Simulation summary

Calculations on ZnSc4As4S (space group R3m, rhombohedral) (-0.5% uniaxial strain along [11-20]) with r²SCAN yield a mean atomic volume of 27 Å^3/atom.
Calculations on Al5P4Sb (space group R3m, rhombohedral) with MN12-SX yield a theoretical minimum direct energy gap of 1.470 eV.
With TM, we obtain for ruthenium monosilicide (space group P63/mmc, hexagonal) a formation enthalpy of -0.4 eV/atom. Measurements on RuSi (phase not stated) find a formation enthalpy of -67 kJ/mol (298 K).
With r²SCAN+D3(BJ), we obtain for P4SeO7 (space group P-1) (at 6 GPa) (remark: doubtful) a reciprocal of the direction-averaged inverse hole effective mass of 2.697 m₀.
With rVV10, we obtain for C14H14Cl2HgN2O (space group P-1, triclinic) (remark: doubtful: the cell isn't fully relaxed) a theoretical minimum direct energy gap of 2.019 eV.
With SevenNet-l3i5 (machine-learned potential), we obtain for Mn2IrIn (space group F-43m, cubic) a bulk elastic modulus of 133 GPa.
With GGA-PBEsol, we obtain for Ru3PtAl4 (space group R-3m, rhombohedral) (+0.75% biaxial strain in the (0001) plane) (remark: doubtful: the average over energy may be far from the value at the Fermi level itself, and can even change the other way) a D(E) averaged from about 0.2 eV below to about 0.2 eV above EF of 0.406 states/eV per atom.
With PET-OMAD-S (machine-learned potential), we obtain for Sr4Cu6AlGa (space group Fmm2, orthorhombic) a formation enthalpy of -0.1 eV/atom.
Calculations on Ta2Au3 (space group I4/mmm) (+2% uniaxial strain along [100], other dimensions held) with r²SCAN yield a mean nearest-neighbor separation of 2.881 Å, a shortest Au–neighbor distance in the first coordination shell of 2.874 Å and a longest Au–neighbour distance in the first coordination sphere of 3.026 Å.
Calculations on SrPbO2 (space group P-3m1, trigonal) with MGGAC yield a reciprocal of the direction-averaged inverse hole effective mass of 0.743 m₀.
Calculations on RuGe4 (space group P3121, trigonal) with r²SCAN yield an elastic modulus C44 of 57.31 GPa, a Poisson's ratio (Hill) of 0.326, a polycrystalline P-wave velocity of 4.750 km s⁻¹, a shear sound speed (polycrystalline) of 2.416 km s⁻¹ and a θD^el of 311.1 K.
Calculations on CuV2O6 (space group P-1) (-0.8% biaxial strain in the (001) plane) with PBEsol+U yield a largest single-site spin moment (m_max) of 0.677 μB. Measurements on unstrained CuV2O6 (triclinic, P-1) find an ordered moment of 0.7 μB (for Cu, 0 K, powder neutron diffraction with NMR extrapolation).
With TPSS, we obtain for Ag7Ga (space group Fmmm, orthorhombic) (remark: doubtful: it includes the strain energy of another functional's geometry) a formation enthalpy of 0.0 eV/atom.
Calculations on Ti2CoRuGe2 (space group Pmc21) with GGA-PBEsol (remark: without LO-TO splitting) yield an ω_max(Γ) of 326 1/cm.
Calculations on Mg2CdZnO4 (space group P3m1, trigonal) (+1.2% biaxial strain in the (0001) plane) with GW (G0W0 from r²SCAN) yield a theoretical band gap of 2.3 eV.
With r²SCAN, we obtain for Cs2NaNbOF5 (space group I4mm) (-0.5% uniaxial strain along [110]) an average transverse strain of 0.159 %.
With r²SCAN, we obtain for TaCo3 (space group I4/mmm, tetragonal) a crystallographic density Dx of 12.65 g/cc, a mean nearest-neighbor separation of 2.539 Å, a lattice constant a of 3.614 Å, a cell parameter along the c axis of 14.38 Å and a smallest separation between any cobalt atom and another atom of 2.536 Å. When TaCo3 (α, Cu3Au type, Pm-3m) is measured, the density is 12.25 g/cm³ (X-ray density, metastable phase, X-ray diffraction).
With GLLB-SC, we obtain for lithium tetrachlorogallate (space group I-4, tetragonal) (at 0.5 GPa) a theoretical band gap of 8.0 eV.
Calculations on rock-salt zirconium(III) nitride (space group Fm-3m, cubic) with CHGNet 0.3.0 (machine-learned potential) yield a mean atomic volume of 12 Å^3/atom. In experiments on it, the volume is 11.99 Å³/atom (diffraction).
Calculations on ZrCrAl6 (space group P4/mmm, tetragonal) with GGA-PBEsol yield a formation enthalpy of -0.3 eV/atom.
With SevenNet-0+D3(BJ) (machine-learned potential), we obtain for CrI2 (space group Cmc21) (remark: doubtful: it relaxed to a cell whose proportions differ from the given one's by over 8%) a Voigt–Reuss–Hill shear modulus of 12.24 GPa, a polycrystalline Young's modulus (Hill) of 31.29 GPa and a Poisson's ratio (Hill) of 0.279.
With rVV10, we obtain for C3H5NS2 (space group P-1, triclinic) (at 3 GPa) an electron effective mass of 2.26 m₀.
With r²SCAN, we obtain for Mg2MoO4 (space group C2/c, monoclinic) a Mg-site bond length averaged over the 5 nearest neighbours of 2.130 Å.
Calculations on ReMoSe4 (space group Cmm2, orthorhombic) with SCAN+rVV10 yield a formation enthalpy of -0.4 eV/atom.